Calculated properties

Crystal	Symmetry	System	Method	Remark	Result	experimental value
ordered Zr$_{0.5}$Ti$_{0.5}$S$_{2}$	P$\bar{3}$m1, trigonal	under +5.4% shear between [0001] and [1$\bar{1}$00]	PBE+D3(BJ)	-	avg. NN distance r$_{NN}$ 2.486 Å; minimum distance from Ti to its nearest neighbors 2.441 Å; longest center-to-vertex distance in the Ti coordination polyhedron 2.447 Å	-
LaPd$_{3}$B	Pm$\bar{3}$m, cubic	-	GGA-PBE	-	volume per atom 17.2 Å3/atom	volume 15.13 Å³/atom (diffraction)
HfWCSi	R3m, rhombohedral	-	GGA-PBEsol	-	lattice parameter a 3.194 Å; c lattice constant 19.01 Å; density ρ 11.93 g/cm^3; avg. NN distance r$_{NN}$ 2.279 Å	-
InB$_{5}$N$_{4}$Sb$_{2}$	Cm, monoclinic	-	GGA-PBE	doubtful: the cells may differ in a second way, such as a distortion that only some of them made, so their differences needn't come from the stated change	DOS within ~0.4 eV of E$_{F}$ 0.097 states/eV per atom	-
Cs2HF	R-3m	+1.2% uniaxial strain along [0001]	GGA-PBE	-	lowest Γ-point phonon frequency excluding acoustic modes (imaginary reported as negative) 36.04 1/cm	-
ordered Mg$_{0.5}$Zn$_{0.5}$O	R$\bar{3}$m, rhombohedral	-	PET-OMat-S (machine-learned potential)	-	G$_{VRH}$ 73.74 GPa; VRH-averaged elastic modulus E 190.6 GPa; ΔE (vs. I$\bar{4}$2d phase) 29.83 meV per atom	-
Au9InSn2	P2	-	WC	doubtful: it includes the strain energy of another functional's geometry	enthalpy of formation -0.07 eV atom⁻¹	-
CoNiCu	I4mm	+0.5% uniaxial strain along [110]	EAM (force field)	-	E$_{strained}$ − E$_{unstrained}$ 0.095 meV per atom; σ (uniaxial, tension positive) 0.543 GPa	-
LaNdCuO$_{4}$	I4mm, tetragonal	-0.8% strain applied along the [110] axis	GGA-PBE	-	DOS within ~0.2 eV of E$_{F}$ 0.815 states/eV per atom; spin polarisation near the Fermi level 89.70 %; largest single-site spin moment (m$_{max}$) 2.674 μB; σ (uniaxial, tension positive) -2.086 GPa	-
ordered MoS$_{1.5}$Se$_{0.5}$	Imm2, orthorhombic	+3% (001) biaxial strain, out-of-plane dimension fixed	PBE+D3(BJ)	-	calculated band-gap energy 0.70 eV	MoS1.5Se0.5 (alloy, P63/mmc): optical gap 1.79 eV (1 layer, photoluminescence)
Ni6AlBi	Pmm2	-	GGA-PBE	-	density ρ 9.591 g/cm^3; avg. NN distance r$_{NN}$ 2.529 Å; lattice parameter a 4.217 Å; lattice constant b 5.358 Å; c lattice constant 4.507 Å; mean Al-site bond distance (CN = 12) 2.594 Å	-
zinc-blende ZnSe	F-43m	+1% biaxial strain in the (001) plane, other dimensions held	PW91	-	calculated direct gap E$_{g}$,dir 1.017 eV	unstrained ZnSe (F-43m): band gap 2.6 eV (0 K)
CoBr$_{2}$	P$\bar{3}$m1, trigonal	FM state	LDA	-	largest single-site spin moment (m$_{max}$) 2.238 μB	CoBr2 (hexagonal, P-3m1): ordered moment 2.8 μB (for Co, neutron diffraction)
Ag$_{6}$O$_{2}$ClI	P4/mmm, tetragonal	-	MACE-MPA-0 (machine-learned potential)	without LO-TO splitting	highest optical phonon frequency at Γ 373 1/cm	-
Ga$_{6}$S$_{7}$	P2$_{1}$/m, monoclinic	-	HSE06@PBE	doubtful: the step to a band edge, which was taken from another method's bands, may not hold here	calculated band-gap energy 0.58 eV	-
W$_{6}$Cr$_{7}$	R$\bar{3}$m, rhombohedral	(0001) biaxial strain, ε = -0.75%	PET-OMat-S (machine-learned potential)	-	volume per atom 13.7 Å3/atom	-
ScZnAlO$_{4}$	R3m, rhombohedral	-	GGA-PBEsol	-	enthalpy of formation -2.83 eV atom⁻¹	-
WSO$_{6}$	P4/mmm, tetragonal	-	GGA-PBE	-	C$_{33}$ 431.3 GPa; C$_{44}$ 84.93 GPa	-
LiInO$_{2}$	I4$_{1}$/amd, tetragonal	-	RPBE	-	directional harmonic mean hole mass ⟨1/m$_{h}$*⟩⁻¹ 1.797 m0	-
KAgBr$_{2}$	P$\bar{3}$m1, trigonal	(0001) biaxial strain, ε = +1.5%	HSE06@PBE	-	calculated direct gap E$_{g}$,dir 3.679 eV	-
HfSiO$_{4}$	P2$_{1}$/c, monoclinic	-	GGA-PBE	-	volume per atom 10.2 Å3/atom	HfSiO4 (I41/amd): volume 10.73 Å³/atom (diffraction)
Ni$_{2}$SO	P4/mmm, tetragonal	-	GGA-PBEsol	doubtful	enthalpy of formation -0.27 eV atom⁻¹	-
BeCd$_{3}$S$_{2}$Se$_{2}$	P3m1, trigonal	-	PET-OMAD-S (machine-learned potential)	-	enthalpy of formation -0.61 eV atom⁻¹	-
InAs	-	-	GGA-PBEsol	-	G$_{VRH}$ 26.61 GPa; VRH-averaged elastic modulus E 68.86 GPa; energy relative to wurtzite -8.76 meV per atom	shear modulus 31.4 GPa (zincblende, isotropic polycrystal average), Young's modulus 76 GPa (polycrystal)
HfWN$_{2}$	P$\bar{6}$m2, hexagonal	at 4 gigapascals	r²SCAN	-	lattice parameter a 2.930 Å; c lattice constant 5.758 Å; density ρ 15.14 g/cm^3; avg. NN distance r$_{NN}$ 2.176 Å	-
GeSi3	P-4m2	-	revTPSS	-	G$_{VRH}$ 59.17 GPa; VRH-averaged elastic modulus E 144.9 GPa; C$_{11}$ 174.7 GPa; C$_{12}$ 30.68 GPa; C$_{13}$ 57.71 GPa	-
Ba$_{6}$EuF$_{12}$Cl$_{2}$	P$\bar{6}$, hexagonal	-	PBE+U	-	net magnetization 0.33 Bohr magnetons per atom	-
calcite-type ScBO$_{3}$	-	at 6 gigapascals	GGA-PBE	-	volume per atom 9.9 Å3/atom	ScBO3 (R-3c) at ambient pressure: volume 9.93 Å³/atom (diffraction)
Tm$_{3}$Fe$_{2}$Ge$_{3}$	Cmcm, orthorhombic	-	GGA-PBE	-	volume per atom 18.7 Å3/atom	-
CaSnTi$_{2}$O$_{6}$	P4/mmm, tetragonal	-	r²SCAN	doubtful: it includes the strain energy of another functional's geometry	enthalpy of formation -2.84 eV atom⁻¹	-
AlLuO$_{3}$	P3m1, trigonal	-	GGA-PBEsol	-	volume per atom 11.4 Å3/atom	-
CoAl	Pm$\bar{3}$m, cubic	at the lattice parameters of RuAl	MACE-MPA-0 (machine-learned potential)	-	compression modulus 71 GPa	unstrained CoAl (Pm-3m): bulk modulus 162 GPa